Computed values

SnThTe<sub>3</sub> (P2<sub>1</sub>/m) | MACE-MPA-0 (machine-learned potential) | compression modulus 36 GPa
MgGeO<sub>2</sub> (I4mm) | LDA (VWN) | theoretical E<sub>g</sub> (direct) 2.081 eV
HfBi<sub>12</sub>O<sub>20</sub> (I23) | PBEsol | theoretical VBM–CBM gap 2.08 eV
FePt8 (I4/mmm) | EAM (force field) | lowest q = 0 optical phonon frequency ν<sub>opt</sub> (minus sign if imaginary) 81.09 cm-1
Al<sub>5</sub>Ru<sub>6</sub>Si (Cmmm) | PET-MAD-S 1.6 (machine-learned potential) | compression modulus 208 GPa
Al<sub>3</sub>Cd<sub>4</sub>AgBa<sub>2</sub> (P-4m2) | HSE06 | formation enthalpy -0.22 eV/atom
Pt<sub>2</sub>Co<sub>4</sub>Fe<sub>2</sub>Mn (P3m1) | PBEsol | theoretical VBM–CBM gap 0.00 eV
AlGaMgS<sub>3</sub>Se (Cm) | WC (remark: doubtful: it includes the strain energy of another functional's geometry) | configurational energy (P1 ordering taken as zero) 15.91 meV/atom
PbNiY (P6<sub>3</sub>/mmc) | SevenNet-0 (machine-learned potential) (remark: without LO-TO splitting) | top zone-centre optical mode 169 cm-1
Al<sub>3</sub>In<sub>2</sub>As<sub>4</sub>P (I-4m2) | r2SCAN | formation enthalpy -0.53 eV/atom
Pt2NiPdTe8 (P-1) | rVV10 | compression modulus 54 GPa
W2MoCrN4 (P-6) | BEEF-vdW (remark: doubtful: it includes the strain energy of another functional's geometry) | formation enthalpy -0.20 eV/atom
AlCo<sub>2</sub>Mn (Fm-3m), (001) in-plane biaxial strain of +1.5%, no out-of-plane cell relaxation | PBEsol+SOC | magnetization M 1.01 μ_B/atom [observed: unstrained AlCo2Mn (Fm-3m): saturation moment per atom = 1 μB]
beta-lead(II) oxide | LDA | theoretical E<sub>g</sub> (direct) 2.413 eV [observed: PbO (P4/nmm): smallest direct gap = 2.84 eV (300 K, optical absorption)]
1T-HfTe2 (P-3m1) | LDA | theoretical VBM–CBM gap 0.00 eV
CsCl-type plutonium monoselenide | r2SCAN | V/N 23.5 Å³ per atom [observed: PuSe (Fm-3m): volume = 24.05 Å³/atom (diffraction)]
K<sub>2</sub>GeBr<sub>4</sub> (I4/mmm) | PBEsol (remark: without LO-TO splitting) | top zone-centre optical mode 136 cm-1
GaPt<sub>2</sub>YCa (Imm2) | r2SCAN | N(E) within ~0.2 eV of E<sub>F</sub> 0.601 states/eV per atom | isotropic shear modulus μ (Hill approximation) 38.19 GPa | Hill-averaged Young's modulus 102.0 GPa | Poisson's ratio (Hill) 0.336 | polycrystalline longitudinal elastic wave velocity v<sub>l</sub> 4.056 km s⁻¹ | polycrystalline shear wave velocity 2.015 km s⁻¹
In4PAsSb2 (Fmm2) | PBEsol | V/N 30.6 Å³ per atom
Au2CuPbTe4 (I-42m) | HSE06 | formation enthalpy -0.11 eV/atom
ZnCuRbS<sub>2</sub> (Cmme) | PET-OMAD-S (machine-learned potential) | V/N 22.4 Å³ per atom
ordered Sn<sub>2.5</sub>Si<sub>0.5</sub>C<sub>2</sub> (Cm) | PBEsol | theoretical VBM–CBM gap 0.00 eV
AlGaIn5N7 (R3m) | r2SCAN | V/N 11.6 Å³ per atom
Rb3KIn4As4H4 (R3m) | PET-OMAD-S (machine-learned potential) | lowest q = 0 optical phonon frequency ν<sub>opt</sub> (minus sign if imaginary) 39.79 cm-1